Simulation summary

## lithium ferrite [No. 216], compare: structure
RPBE results
RPBE equilibrium volume: 11.03 A^3/atom
formation energy computed using the RPBE functional: -1.198 eV per atom
RPBE max. site moment: 3.70 μB
lab value: LiFe5O8 (P4332): volume 10.32 Å³/atom (diffraction)

## SrUTi2O6 [No. 31], compare: mixture
RPBE results
RPBE equilibrium volume: 12.58 A^3/atom
formation energy computed using the RPBE functional: -2.800 eV per atom
RPBE max. site moment: 2.00 μB

## rubidium tetrachloroplatinate [No. 123], compare: mixture
RPBE results
RPBE equilibrium volume: 38.31 A^3/atom
formation energy computed using the RPBE functional: -1.355 eV per atom

## VWC2 [No. 194], compare: mixture
RPBE results
RPBE equilibrium volume: 9.98 A^3/atom
formation energy computed using the RPBE functional: -0.253 eV per atom

## beryllium aluminate [No. 227], compare: structure
RPBE results
RPBE equilibrium volume: 8.56 A^3/atom
formation energy computed using the RPBE functional: -2.687 eV per atom
lab value: BeAl2O4 (Pnma): volume 8.12 Å³/atom (298 K, diffraction); BeAl2O4 (chrysoberyl, Pnma): formation enthalpy -2298.5 kJ/mol (298 K)

## PaNi2B2C [No. 139], compare: mixture
RPBE results
RPBE equilibrium volume: 11.16 A^3/atom
formation energy computed using the RPBE functional: -0.492 eV per atom

## C15 ScIr2, compare: structure
RPBE results
RPBE equilibrium volume: 17.18 A^3/atom
formation energy computed using the RPBE functional: -0.742 eV per atom
lab value: volume 16.53 Å³/atom (diffraction), formation enthalpy -198.9 kJ/mol (powder, direct synthesis calorimetry)

## Ti2ZnN [P63/mmc], compare: structure
RPBE results
RPBE equilibrium volume: 13.57 A^3/atom
formation energy computed using the RPBE functional: -0.935 eV per atom

## Si7B6O23 [No. 46], compare: mixture
RPBE results
RPBE equilibrium volume: 25.63 A^3/atom
formation energy computed using the RPBE functional: -2.473 eV per atom

## CeOs3B2 [No. 191], compare: mixture
RPBE results
RPBE equilibrium volume: 13.77 A^3/atom
formation energy computed using the RPBE functional: -0.364 eV per atom

## K2NaIF2 [No. 123], compare: mixture
RPBE results
RPBE equilibrium volume: 27.08 A^3/atom
formation energy computed using the RPBE functional: -2.214 eV per atom

## MgGaBO4 [No. 82], compare: elements
RPBE results
RPBE equilibrium volume: 11.19 A^3/atom
formation energy computed using the RPBE functional: -2.170 eV per atom

## AlBN2 [No. 14], compare: mixture
RPBE results
RPBE equilibrium volume: 10.05 A^3/atom
formation energy computed using the RPBE functional: -1.012 eV per atom

## NiAs-type PtSb [No. 194], compare: mixture
RPBE results
RPBE equilibrium volume: 21.90 A^3/atom
formation energy computed using the RPBE functional: -0.397 eV per atom
lab value: volume 20.10 Å³/atom (diffraction), formation enthalpy -105 kJ/mol (298.15 K, direct synthesis calorimetry)

## Pr5Pt3Au [P63/mcm], compare: mixture
RPBE results
remark: 4f levels left out
RPBE equilibrium volume: 27.42 A^3/atom
formation energy computed using the RPBE functional: -0.803 eV per atom

## Ta3WC3 [R3m], compare: mixture
RPBE results
RPBE equilibrium volume: 12.29 A^3/atom
formation energy computed using the RPBE functional: -0.453 eV per atom

## Lu2NiGe3 [No. 191], compare: mixture
RPBE results
RPBE equilibrium volume: 19.58 A^3/atom
formation energy computed using the RPBE functional: -0.593 eV per atom

## NiZnGe [F-43m], compare: mixture
RPBE results
RPBE equilibrium volume: 15.64 A^3/atom
formation energy computed using the RPBE functional: -0.153 eV per atom

## ThPtGe [No. 186], compare: mixture
RPBE results
RPBE equilibrium volume: 22.38 A^3/atom
formation energy computed using the RPBE functional: -1.092 eV per atom

## NaLi2Ba3F9 [P63/mmc], compare: mixture
RPBE results
RPBE equilibrium volume: 15.01 A^3/atom
formation energy computed using the RPBE functional: -3.291 eV per atom

## cesium chromate [No. 12], compare: structure
RPBE results
RPBE equilibrium volume: 29.59 A^3/atom
formation energy computed using the RPBE functional: -1.959 eV per atom
lab value: Cs2CrO4 (Pnma): volume 20.71 Å³/atom (diffraction), formation enthalpy -341.45 kcal/mol (298.15 K, solution calorimetry)

## NaAlS2 [R-3m], compare: structure
RPBE results
RPBE equilibrium volume: 18.90 A^3/atom
formation energy computed using the RPBE functional: -1.109 eV per atom

## Cu2Mn3O8 [No. 12], compare: mixture
RPBE results
RPBE equilibrium volume: 10.71 A^3/atom
formation energy computed using the RPBE functional: -1.197 eV per atom
RPBE max. site moment: 2.46 μB
lab value: volume 10.04 Å³/atom (diffraction)

## NaBiGe2O6 [No. 146], compare: mixture
RPBE results
RPBE equilibrium volume: 11.49 A^3/atom
formation energy computed using the RPBE functional: -1.263 eV per atom